| Compound | Space group | Method | Result | lab value |
|---|---|---|---|---|
| KAgO | I4/mmm | r²SCAN | volume per atom 22.0 Å3/atom | volume 22.40 Å³/atom (diffraction) |
| monoclinic MnLi2SiO4 | Pc | r2SCAN+U | antiferromagnetic transition temperature 7.5 K; molecular-field ordering temperature 15 K; θCW -17 K; bandwidth of the spin-wave dispersion 1.7 meV; max. magnon speed 1.1 km s⁻¹; smallest spin wave velocity 0.26 km s⁻¹ | MnLi2SiO4 (Pmn21): Néel temperature 12 K (from the magnetic susceptibility, on a powder) |